First-principles data

Co2MnNb (Fm-3m) by DFT (r2SCAN) -> net spin moment 1.51 μB/atom
CoTh (I41/amd) by r2SCAN+rVV10 -> volume per atom 20.1 Å³/atom; vs expt.: CoTh (Cmcm): volume = 21.16 Å³/atom (diffraction)